Crystal & Space group & System & observed & Functional & Remark & Highest Γ-point phonon frequency [cm^-1] \\
\hline
ordered Sn$_{0.25}$Si$_{0.75}$ & Pmn2$_{1}$ & - & - & SevenNet-0 (machine-learned potential) & without LO-TO splitting & 423 \\
wurtzite GaN & P63mc & at 5 GPa & GaN (P63mc) at ambient pressure: highest zone-centre phonon = 692 cm⁻¹ (300 K, inelastic x-ray scattering) & SevenNet-0 (machine-learned potential) & without LO-TO splitting & 645 \\
NbP & I41md & - & highest zone-centre phonon = 389.2 cm⁻¹ (non-centrosymmetric body-centred tetragonal (NbAs type), single crystal, 300 K, polarized micro-Raman) & PBEsol & without LO-TO splitting & 391 \\
wurtzite Si$_{0.5}$Ge$_{0.5}$ & P6$_{3}$mc & uniaxial strain ∥ [11$\bar{2}$0]: -4.5% & Si0.5Ge0.5 (diamond-type random alloy, Fd-3m): highest zone-centre phonon = 490 cm⁻¹ (film, 300 K, Raman scattering) & GFN1-xTB (tight binding) & without LO-TO splitting & 353 \\
Sn$_{7}$C & P$\bar{4}$3m & - & - & PET-OMat-S (machine-learned potential) & without LO-TO splitting & 405 \\
ε-FeSi & P2$_{1}$3 & uniaxial strain ∥ [111]: -3% & unstrained FeSi (cubic B20, P213): highest zone-centre phonon = 454 cm⁻¹ (single crystal, 4 K, far-infrared reflectivity) & SevenNet-0 (machine-learned potential) & without LO-TO splitting & 419 \\
romarchite (SnO) & - & (001) biaxial strain, ε = -3% & - & PBE+D3(BJ) & without LO-TO splitting & 504 \\
Cu$_{3}$AuOS & R3m & - & - & PBE & without LO-TO splitting & 572 \\
Al$_{2}$RhNi & P4/mmm & - & - & PBEsol & without LO-TO splitting & 402 \\
ordered WSe$_{1.25}$Te$_{0.75}$ & Pm & - & - & PET-OMat-S+D3(BJ) (machine-learned potential) & without LO-TO splitting & 289 \\
AlInPSb & R3m & (0001) biaxial strain, ε = +1% & - & LDA & without LO-TO splitting & 415 \\
TaTe$_{2}$ & R$\bar{3}$m & +3% strain along the [11$\bar{2}$0] axis, no transverse cell relaxation & - & LDA & without LO-TO splitting & 214 \\